DFT results

At the DFT-r2SCAN level, Mn<sub>12</sub>Si<sub>3</sub>Ge in No. 221 (remark: doubtful: the cells may be in different spin or electronic states, so their differences needn't come from the stated change) shows a volume of 11 Å^3/atom. At the DFT-r2SCAN level, a Sc atom occupying a Mn lattice site (ScMn) in MnGaGe in No. 129 (1 out of 8) shows a N(E) within ~0.4 eV of E<sub>F</sub> of 0.419 states/eV per atom, a spin polarisation near the Fermi level of 5.47 %, a net magnetic moment of the simulation cell (spin only) of 17.49 Bohr magnetons and a maximum site-projected spin moment of 2.864 Bohr magnetons. At the r2SCAN+D3(BJ) level, a sheet of CdAt2 in R-3m (4 layers) shows a cleavage energy of 0.2 J/m². According to DFT-r2SCAN, Y<sub>7</sub>Pd<sub>2</sub>S<sub>2</sub> in No. 44 has a formation energy per atom of -1.1 eV/atom. According to DFT (LDA), the (10-10) facet of Y<sub>4</sub>Zn<sub>3</sub>Al in No. 166 (4.3 Å thick film) has a N(E) within ~0.2 eV of E<sub>F</sub> of 1.094 states/eV per atom. At the MACE-MPA-0 (machine-learned potential) level, tetragonal KBH<sub>4</sub> shows a volume of 12 Å^3/atom. When it is measured, the volume is 12.01 Å³/atom (diffraction). At the PET-OMat-S (machine-learned potential) level, the (110) surface of Ti2CrIr in Fm-3m (8.6 Å film) shows a γ<sub>surf</sub> of 2.2 J/m². At the vdW-DF-C09 level, the (110) surface of CoAg3Cu2 in C2/m (10.3 Å film) shows a magnetization M of 0.3 Bohr magnetons per atom. According to mBJ, neutral Se on the Ga site (SeGa) in YGaSe<sub>2</sub> in No. 166 (supercell of 28 atoms) has a net magnetic moment of the simulation cell (spin only) of 3 Bohr magnetons and a maximum site-projected spin moment of 1.430 Bohr magnetons. At the DFT-HSE06 level, the (010) facet of CsInBr<sub>3</sub> in No. 2 (7.5 Å thick film) shows an electron affinity of 2.5 eV. According to OFR2, L12 VCo<sub>3</sub> has a N(E) within ~0.2 eV of E<sub>F</sub> of 0.728 states/eV per atom and a mean magnitude of the group velocity on the Fermi surface of 2.905 10⁵ m/s. At the DFT-PBEsol level, a Ti atom occupying a Sc lattice site (TiSc) in Mg<sub>2</sub>Sc<sub>3</sub>Pd<sub>3</sub> in No. 193 (1 out of 12) shows a substitutional energy of 0.8 eV. According to DFT-r2SCAN, a Tl atom occupying a Cd lattice site (TlCd) (site 5 of 5) in Cd<sub>5</sub>Zn<sub>5</sub>S<sub>8</sub>Te<sub>2</sub> in No. 1 (1 out of 10) has a substitutional energy of 1.8 eV. According to optB88-vdW, 1T-NbS<sub>2</sub> has a N(E) within ~0.4 eV of E<sub>F</sub> of 0.540 states/eV per atom. At the DFT-HSE06 level, Nb<sub>6</sub>CP<sub>2</sub> in No. 12 shows a N(E) within ~0.2 eV of E<sub>F</sub> of 0.346 states/eV per atom. According to vdW-DF2, BaPb3Se3S in I4/mmm (remark: doubtful: it includes the strain energy of another functional's geometry) has a formation energy per atom of -1.0 eV/atom. According to DFT-HSE06, a Pt atom occupying an Al lattice site (PtAl) in chalcopyrite CuAlS<sub>2</sub> (1 out of 8) (remark: doubtful) has a net magnetic moment of the simulation cell (spin only) of 1 Bohr magnetons. At the MACE-MPA-0 (machine-learned potential) level, antifluorite K<sub>2</sub>O shows a volume of 23 Å^3/atom. Experiment gives it a volume of 22.22 Å³/atom (diffraction). At the r2SCAN+D3(BJ)-ATM level, the (001) facet of HfGaAl in No. 129 (7.0 Å thick film) shows a γ<sub>surf</sub> of 1.9 J/m². At the DFT (LDA) level, an As atom occupying a Te lattice site (AsTe) (3-fold site) in AgInZrTe<sub>3</sub> in No. 2 (1 out of 18) (remark: doubtful: it includes the strain energy of another functional's geometry) shows a substitutional energy of 0.5 eV. At the OFR2 level, SrPtZn in No. 62 (remark: doubtful: it includes the strain energy of another functional's geometry) shows a formation energy per atom of -0.7 eV/atom. According to DFT-r2SCAN, a film, in (010) orientation, of Ga<sub>3</sub>PAs<sub>2</sub> (film thickness ca. 10 Å, Miller–Bravais indices {10-10} in the hexagonal parent, Sb substitution at the outermost As positions) has a theoretical electronic band gap of 0.3 eV. According to DFT-PBEsol, rock-salt SnSe in No. 225 (remark: doubtful: the k-mesh, or the interpolation on it, may be too coarse) has a lattice constant a of 5.933 angstrom. In the lab, it shows a = 5.99 Å (NaCl type, 298 K). According to DFT-r2SCAN, Mg substituting for Ga (next to 3 As and 1 P) in In2Ga2PAs3 in Pm (12.5% Mg) has a lattice constant a of 5.848 angstrom, a b of 4.117 angstrom, a lattice constant c of 8.302 angstrom, a mean distance between the dopant and its 4 nearest neighbours of 2.555 angstrom and a volume change per atom of 0.893 %.